Calculated properties

monoclinic C6H4S4 in P2_1/c, P = 1.5 GPa by PET-MAD-S 1.6+D3(BJ) (machine-learned potential) (remark: without LO-TO splitting) → highest optical phonon frequency at Γ 3241 cm^-1
monoclinic Ag1 As1 Li2 S3 Se1 in Cm by HSEsol → strong optical absorption onset E_onset at 10 μm⁻¹ 2.609 eV, reflectance R at λ = 589 nm 23.45 %, refractive index at 589 nm 2.878, extinction coefficient at 589 nm 0.000, refractive index at 193 nm 1.844, extinction coefficient at 193 nm 0.997
rhombohedral Pd3 Te8 in R-3, under uniaxial strain of +2.4% in the [0001] direction, other dimensions fixed by PBEsol → DOS near E_F (about ±0.4 eV) 0.519 states/eV per atom, energy relative to the unstrained structure 5.722 meV atom⁻¹, longitudinal stress in uniaxial tension (+) or compression (−) 2.897 GPa
C15 ZrFe2 in Fd-3m by MACE-MPA-0 (machine-learned potential) → volume 14.7 Å³ per atom; vs experiment: volume 14.83 Å³/atom (diffraction)
tetragonal Ga7 Ni2 Sc1 in I4/mmm by AM05 → DOS near E_F (about ±0.2 eV) 0.276 states/eV per atom
hexagonal Mg1 S1 Se1 Zn1 in P6_3mc by HSE06+BSE → reflectance R at λ = 589 nm 18.92 %, refractive index at 589 nm 2.540
Sn2HfSSe5 in P3m1 by mTASK → calculated lowest direct bandgap 1.855 eV
orthorhombic Mn1 Ta1 Ti1 in Imma by SevenNet-l3i5 (machine-learned potential) → ΔE_f -0.22 eV atom⁻¹
monoclinic La8 Pt2 S3 Se2 Te1 in C2/m, biaxial ε_∥ = -0.75%, (100) plane by HISS → volume 27.7 Å³ per atom
rhombohedral Cd1 La2 Ni1 O6 in R-3, R-3 site ordering, fraction of unlike pairs = 50% by r2SCAN → density 7.022 g/cc, mean nearest-neighbour (NN) spacing 2.028 angstrom, lattice parameter a 5.764 angstrom, lattice constant c 26.87 angstrom
A15 V3Sn by TM → ΔE_f -0.19 eV atom⁻¹; vs experiment: formation enthalpy -66.9 kJ/mol (cubic, 298 K)
rhombohedral S4 Sb3 in R-3m by vdW-DF3-opt2 → DOS near E_F (about ±0.2 eV) 0.392 states/eV per atom